| crystal | symmetry | case | experiment | functional | remark | result |
|---|---|---|---|---|---|---|
| ZrPd5Ga | P4/mmm | - | - | MACE-MPA-0 (machine-learned potential) | - | C44 60.61 GPa; Poisson's ratio (Voigt–Reuss–Hill average) 0.334; polycrystalline longitudinal sound velocity 4.709 km/s; transverse wave speed c_T in a polycrystalline solid 2.352 km/s; θ_D^el 308.0 K |
| Zr4Co5Ag3Sn4 | P-43m | - | - | r2SCAN meta-GGA | - | formation energy from the elements -0.17 eV/atom |
| Li2InScSSe3 | P1 | at the lattice parameters of Li2InAlSSe3 | - | PBE0 | - | calculated minimum vertical band gap 4.406 eV |
| Sn3Si4Ge7 | R3m | ordered R3m structure with 43% unlike-atom pairs | - | r2SCAN meta-GGA | - | density ρ 4.760 g/cm3; average nearest-neighbor distance 2.448 angstrom; unit-cell edge length a 4.093 angstrom; unit cell dimension c 70.46 angstrom |
| MgNi2O4 | Cmcm | - | - | r2SCAN meta-GGA | - | volume per atom 8.8 Å3/atom |
| WAl5 | R32 | - | - | HSEsol | - | calculated energy gap 0.00 eV |
| W2TiS2Se4 | P3m1 | - | - | GFN1-xTB (tight binding) | doubtful: it relaxed to a cell whose proportions differ from the given one's by over 8% | calculated energy gap 0.00 eV |
| In6GaN7 | R3 | - | - | r2SCAN0 | - | calculated minimum vertical band gap 1.671 eV |
| Cs2AgSnBr5Cl | I4mm | - | - | DFT (PBEsol) | - | formation energy from the elements -1.28 eV/atom |
| Na2HgSiSSe3 | Cm | - | - | MACE-MPA-0 (machine-learned potential) | - | formation energy from the elements -0.68 eV/atom |
| elpasolite Cs2AgBiBr6 | - | (111)-plane biaxial strain: +3% | - | DFT (PBEsol) | - | ΔE vs. the undeformed cell 5.793 meV atom⁻¹; ⟨σ_∥⟩ (tension positive) 0.883 GPa |
| AsSe | P63/mmc | at 4.5 GPa | AsSe (P21/c) at ambient pressure: volume = 26.63 Å³/atom (diffraction) | DFT-LDA | - | volume per atom 23.2 Å3/atom |
| Ce2HfO6 | P-3m1 | -1% uniaxial strain along [0001] | - | r2SCAN meta-GGA | - | hole eff. mass (directional harmonic avg.) 1.838 m_e; ΔE vs. the undeformed cell 0.790 meV atom⁻¹; uniaxial stress (tension positive) -1.848 GPa |
| Mg4Ta2O9 | P3 | - | Mg4Ta2O9 (P-3c1): volume = 10.82 Å³/atom (diffraction) | DFT (PBEsol) | - | volume per atom 11.0 Å3/atom |
| CsCl-type CuZr | - | +1.5% [111] uniaxial strain | - | MACE-MPA-0 (machine-learned potential) | - | lowest zone-centre optic mode frequency (negative when imaginary) 121.4 1/cm |
| TaNi5Al4 | P4/mmm | - | - | r2SCAN meta-GGA | - | formation energy from the elements -0.59 eV/atom |
| LaPtPb2Si | I4mm | -1.2% [110] uniaxial strain | - | DFT (PBEsol) | - | D(E) averaged from about 0.2 eV below to about 0.2 eV above E_F 0.327 states/eV per atom; ΔE vs. the undeformed cell 0.817 meV atom⁻¹; uniaxial stress (tension positive) -0.970 GPa |
| Ni4CuAgIn6 | P2/m | - | - | PET-MAD-S 1.6 (machine-learned potential) | - | volume per atom 18.1 Å3/atom |
| VFeNi2 | P4/mmm | (001)-plane biaxial strain: +1% | - | PBEsol+DMFT | - | maximum long-time d-shell magnetic moment in the paramagnetic phase 0.717 μB; largest instantaneous d-electron local moment 1.921 μB; m*/m_band 1.746 |
| Ba2IrCuO6 | Fm-3m | - | - | DFT-LDA | - | formation energy from the elements -1.95 eV/atom |
| Pb2I3Br | P-3m1 | - | - | r2SCAN meta-GGA | - | calculated energy gap 1.77 eV |
| KAlO2 | Pbca | (001)-plane biaxial strain: +0.8% | - | HSE06 hybrid DFT | - | calculated energy gap 5.79 eV |
| Zn2AlBiO6 | R3 | - | - | DFT-LDA | - | volume per atom 10.5 Å3/atom |
| GdInSe2 | R-3m | - | - | WC | - | total magnetic moment per atom 1.75 μ_B/atom |